DFT results

| Compound | Space group | System | lab value | Method | Remark | Result |
|---|---|---|---|---|---|---|
| AuSr2 | Fm-3m, No. 225 | - | - | DFT-HSE06 | - | formation enthalpy -0.4 eV/atom |
| Au2CrO2 | P-3m1, No. 164 | -1% (0001) biaxial strain | - | AM05 | - | spin polarisation in the vicinity of the Fermi level 85.63 %; highest spin moment of any atom 2.157 μ_B |
| Cd2InO6Sb | R3, No. 146 | - | Cd2InO6Sb (rhombohedral Mg3TeO6 type, R-3): density 7.01 g/cm³ (X-ray density) | DFT-r2SCAN | - | density 7.392 g cm⁻³; ⟨d_NN⟩ 2.052 Å; lattice parameter a 5.547 Å; lattice parameter c 14.10 Å; ⟨d_NN⟩ (Cd site, 6-fold coordination) 2.363 Å |
| MgN4SrTi2 | P4mm, No. 99 | - | - | DFT-r2SCAN | - | direction-averaged hole mass m_h (harmonic mean) 0.452 mₑ |
| Mo3Ta | Immm, No. 71 | under +3% shear between [010] and [001] | - | EAM (force field) | - | total energy per atom referenced to zero strain 5.037 meV per atom; shear stress component 3.317 GPa |
| B4Zr3 | Immm, No. 71 | - | - | DFT-r2SCAN | without LO-TO splitting | maximum zone-center phonon frequency (no LO-TO splitting) 689 1/cm |
| BaCaSr2Te4 | P2/m, No. 10 | - | - | rSCAN | doubtful: it includes the strain energy of another functional's geometry | formation enthalpy -2.0 eV/atom |
| columbite magnesium niobate | - | - | formation enthalpy -2.966 eV/atom (powder, DSC heat of reaction of MgO with Nb2O5) | AM05 | doubtful: it includes the strain energy of another functional's geometry | formation enthalpy -2.7 eV/atom |